We ran rev-vdW-DF2 on SiGeC2 (space group P-6m2) (-2.25% biaxial strain in the (10-10) plane, other dimensions held) and found that its calculated E_g is 1.45 eV.
When Ca (Fm-3m) is measured, the C44 is 16.3 GPa (inelastic neutron scattering), the Poisson's ratio is 0.31 (polycrystal, 295 K), the longitudinal speed of sound is 4.39 km/s, the transverse speed of sound is 2210 m/s, or 2.21 km/s (fcc (A1), 348 K) and the Debye temperature is 230 K (fcc, low-temperature value). We ran DFT (r2SCAN) on fcc Ca (space group Fm-3m) and found that its C44 is 16.76 GPa, its Poisson's ratio (Hill) is 0.287, its v_L (polycrystal) is 4.435 km s⁻¹, its v_t (polycrystal) is 2.424 km s⁻¹ and its Debye temperature (elastic) is 229.3 K.
We ran r2SCAN+rVV10 on B4 Fe1 (space group No. 58) and found that its near-Fermi-level density of states (DOS, window half-width ≈ 0.4 eV) is 0.337 states/eV per atom.
When Te2 Zr1 (space group No. 164) (+2% equibiaxial strain in (0001)) is calculated with optB88-vdW, the near-Fermi-level density of states (DOS, window half-width ≈ 0.2 eV) is 0.266 states/eV per atom, the mean magnitude of the group velocity on the Fermi surface is 3.766 10⁵ m/s, the energy difference ΔE with respect to the unstrained lattice is 6.161 meV atom⁻¹ and the mean in-plane normal stress in the tension-positive convention is 1.580 GPa.
When Cd4 S3 Sn1 Te2 (space group No. 107) (pressure: 1 GPa) is calculated with DFT (r2SCAN), the a is 4.136 Å, the c is 28.32 Å, the calculated density is 6.305 g/cm³, the average nearest-neighbour interatomic distance is 2.666 Å, the shortest Te–neighbor distance in the first coordination shell is 2.934 Å and the longest center-to-vertex distance in the Te coordination polyhedron is 2.944 Å.
When Ge3 O8 Zr1 (space group No. 21) is calculated with DFT-PBEsol, the atomic volume is 11.5 Å3/atom.
When Eu1 N2 Sn1 (space group No. 156) is calculated with DFT-PBEsol, the near-Fermi-level density of states (DOS, window half-width ≈ 0.2 eV) is 0.674 states/eV per atom, the mean magnitude of the group velocity on the Fermi surface is 1.217 10⁵ m/s, the spin polarization near E_F is 87.91 % and the largest local spin magnetic moment μ_spin is 6.778 μB.
When Co2 Fe1 (space group No. 12) (-0.75% uniaxial strain parallel to [001]) is calculated with DFT-PBEsol, the near-Fermi-level density of states (DOS, window half-width ≈ 0.2 eV) is 0.926 states/eV per atom, the spin polarization near E_F is -47.75 %, the largest local spin magnetic moment μ_spin is 2.445 μB, the energy difference ΔE with respect to the unstrained lattice is 0.519 meV atom⁻¹ and the σ_uniaxial (tensile > 0) is -2.196 GPa.
We ran DFT (r2SCAN) on a 2D slab of Pt2 S1 Te1 (ε = +1% along the shortest lattice translation, zero transverse strain) (remark: doubtful) and found that its E_vac − E_F is 4.72 eV.
We ran revPBE+D3(BJ) on Ga3 In5 (space group No. 47) (under +6.75% shear between [001] and [010]) (remark: doubtful) and found that its near-Fermi-level density of states (DOS, window half-width ≈ 0.2 eV) is 0.398 states/eV per atom.
Measurements on Ga0.5In0.5As (alloy) find a band gap of 0.8 eV (polycrystal, 100 K, direct, n = 5e16 to 2.5e18 cm-3, photoconductivity). We ran PBE0 on CuPt-ordered InGaAs2 (space group R3m) and found that its calculated E_g is 1.04 eV.
We ran DFT (r2SCAN) on Cu1 Ti1 (space group No. 38) (-2% uniaxial strain parallel to [100]) and found that its near-Fermi-level density of states (DOS, window half-width ≈ 0.2 eV) is 0.952 states/eV per atom, its energy difference ΔE with respect to the unstrained lattice is 2.221 meV atom⁻¹ and its σ_uniaxial (tensile > 0) is -2.311 GPa.
When Cd1 Mg1 S2 (space group No. 156) (-1% uniaxial strain parallel to [11-20]) is calculated with CHGNet 0.3.0 (machine-learned potential), the energy difference ΔE with respect to the unstrained lattice is 0.179 meV atom⁻¹ and the σ_uniaxial (tensile > 0) is -0.217 GPa.
We ran PBE+D3(BJ) on Sn2SSe2Te (space group P3m1) (+1% biaxial strain in the (0001) plane) and found that its calculated E_g is 0.00 eV.
We ran DFT-PBEsol on Au1 In4 (space group No. 12) (+0.8% uniaxial strain parallel to [010]) and found that its longest center-to-vertex distance in the Au coordination polyhedron is 2.804 Å and its average Poisson strain is -0.261 %.
We ran MACE-MPA-0 (machine-learned potential) on Mo1 N8 Nb7 (space group No. 47) and found that its formation energy per atom is -0.82 eV per atom.
We ran PET-OMat-S (machine-learned potential) on C40 MoSi₂ and found that its C44 is 132.9 GPa.
When In1 N2 Sc1 (space group No. 12) (+0.75% equibiaxial strain in (001)) is calculated with DFT (LDA), the calculated minimum direct band gap is 2.286 eV.
When B1 Mn2 Ta4 (space group No. 227) is calculated with DFT-PBE, the a is 11.81 Å.
We ran SevenNet-l3i5 (machine-learned potential) on Cl1 I2 La2 N1 (space group No. 115) and found that its atomic volume is 29.2 Å3/atom.
When Ga3 In1 S4 (space group No. 156) (+1% equibiaxial strain in (0001)) is calculated with r2SCAN+D3(BJ), the a is 3.679 Å, the c is 15.67 Å, the calculated density is 4.089 g/cm³, the average nearest-neighbour interatomic distance is 2.388 Å, the shortest Ga–neighbor distance in the first coordination shell is 2.354 Å and the longest center-to-vertex distance in the Ga coordination polyhedron is 2.615 Å.
When Al1 Ga1 N2 (space group No. 160) is calculated with DFT-PBEsol, the atomic volume is 10.9 Å3/atom.
We ran DFT (r2SCAN) on Al1 Ga3 Sb4 (space group No. 156) and found that its formation energy per atom is -0.22 eV per atom.
We ran rev-vdW-DF2 on C1 Cd1 Te2 (space group No. 160) and found that its atomic volume is 24.1 Å3/atom.
We ran DFT-PBEsol on In2PSb (space group P-4m2) and found that its min. optical phonon freq. at Γ (imag. as negative) is 43.12 1/cm.
When B4 Nb1 Re1 (space group No. 187) is calculated with DFT-PBE, the near-Fermi-level density of states (DOS, window half-width ≈ 0.4 eV) is 0.304 states/eV per atom.
We ran DFT-PBE on Fe3 S1 Se2 (space group No. 187) (-0.8% uniaxial strain parallel to [1-100]) and found that its atomic volume is 15.1 Å3/atom.
When Fe3CoNi8 (space group P2/m) (+0.75% uniaxial strain along [001]) is calculated with DFT (r2SCAN), the magnetic moment is 1.40 μ_B/atom.
When GeSi2 (space group P3m1) (+1% uniaxial strain along [0001]) is calculated with LDA (VWN), the calculated minimum direct band gap is 1.156 eV.
When VNbO4 (space group Cmmm) (+3% uniaxial strain along [010], other dimensions held) is calculated with DFT-PBE, the magnetic moment is 0.32 μ_B/atom.
We ran AM05 on Fe1 Mn1 Sb1 (space group No. 189) and found that its near-Fermi-level density of states (DOS, window half-width ≈ 0.2 eV) is 0.661 states/eV per atom, its spin polarization near E_F is 2.22 % and its largest local spin magnetic moment μ_spin is 3.237 μB.
When C1 N1 Ta4 (space group No. 149) is calculated with PBE+rVV10L (remark: doubtful: it includes the strain energy of another functional's geometry), the ΔE relative to the P31m configuration is -15.65 meV atom⁻¹.